DFT results

formula  space group  system  observed  functional  remark  result
NbW$_{5}$V$_{2}$  I4/mmm  -  -  DFT (PBEsol)  -  mean density of states in a window of roughly ±0.2 eV centred on E$_{F}$ 0.519 states/eV per atom; VRH shear modulus G 114.1 GPa; E$_{VRH}$ 300.8 GPa; stiffness matrix element C11 464.2 GPa; stiffness matrix element C12 177.3 GPa; stiffness matrix element C13 182.4 GPa
Cs2MoOBr5  I4mm  -  -  DFT (PBEsol)  without LO-TO splitting  top zone-centre optical mode 959 cm^-1
LiIrS$_{2}$  P-3m1  -  -  DFT (PBEsol)  -  K$_{0}$ 81 GPa
AgCuCdSiTe$_{4}$  I-4  -  -  HSE06 hybrid DFT  -  heat of formation -0.29 eV/atom
V3Re  Fm-3m  -  -  r2SCAN meta-GGA  -  λ$_{ep}$ 0.494; average distance an electron travels between collisions at 300 K 6.744 nm
ZnHgSe2  P-4m2  -  -  DFT (PBEsol)  -  highest Γ-point phonon frequency of the simulation cell 202.4 cm^-1; mixing energy relative to ZnSe and HgSe in the F-43m structure 16.68 meV atom⁻¹
Ca2Zn3  P-3m1  -  -  PET-OMat-S (machine-learned potential)  -  V/N 26.5 Å^3/atom
BAl$_{2}$PAs$_{2}$  Immm  -  -  HSE06 hybrid DFT  -  heat of formation 0.25 eV/atom
CoV  Pm-3m  -  -  r2SCAN meta-GGA  -  heat of formation -0.17 eV/atom
CsAgSn$_{2}$O$_{3}$  C2  -  -  r2SCAN meta-GGA  -  minimum optical phonon frequency ω$_{min}$ at the Γ point (imaginary modes negative) 36.51 cm^-1; average electronic part of the relative permittivity 4.963; long-wavelength index of refraction (isotropic average) 2.228
ordered Si$_{0.3}$Ge$_{0.7}$  R3m  -  -  r2SCAN meta-GGA  -  reciprocal of the direction-averaged inverse hole effective mass 0.109 m0
ScZrSi$_{2}$Bi$_{2}$  P4mm  -  -  HSE06 hybrid DFT  -  minimum optical phonon frequency ω$_{min}$ at the Γ point (imaginary modes negative) 75.53 cm^-1
AlScIrPt  F-43m  -  -  PET-MAD-S 1.6 (machine-learned potential)  -  V/N 15.5 Å^3/atom
TiAuAl  F-43m  -  -  DFT (PBEsol)  -  VRH shear modulus G 58.47 GPa; E$_{VRH}$ 152.6 GPa; stiffness matrix element C11 185.9 GPa; stiffness matrix element C12 102.7 GPa; stiffness matrix element C44 73.44 GPa
Ba$_{2}$SrMg$_{2}$Sb$_{4}$  C2/m  -  -  r2SCAN meta-GGA  -  average distance from the Sb site to its first coordination shell 2.887 angstrom
V$_{2}$TaC$_{2}$  C2/c  -  -  DFT (PBEsol)  without LO-TO splitting  top zone-centre optical mode 735 cm^-1
La2MnCoSi6  Amm2  -0.75% biaxial strain in the (001) plane  -  HSE06 hybrid DFT  -  calculated energy gap 0.00 eV
TiCoSi  P-62m  +2.4% strain applied along the [11-20] axis  -  HISS  without LO-TO splitting  top zone-centre optical mode 474 cm^-1
zircon-type ScVO$_{4}$  I4$_{1}$/amd  -  -  DFT (PBEsol)  -  heat of formation -2.97 eV/atom
fluorite-type CoSi$_{2}$  -  biaxially strained by -1% in the (001) plane  unstrained CoSi2 (Fm-3m): volume 12.87 Å³/atom (diffraction)  LAK  -  V/N 12.6 Å^3/atom
ZnWF6  P312  -  -  DFT-LDA  -  V/N 11.6 Å^3/atom
Pb$_{2}$CdI$_{6}$  P-31m  -  -  CHGNet 0.3.0+D3(BJ) (machine-learned potential)  without LO-TO splitting  top zone-centre optical mode 96 cm^-1
ordered ZnSn0.5Si0.5Sb1.5P0.5  P1  -  -  r2SCAN meta-GGA  -  effective mass of electrons 0.15 m0
ordered Mg$_{0.8}$Zn$_{0.2}$Se  R3m  -  -  TASK  -  calculated E$_{g}$^dir 3.589 eV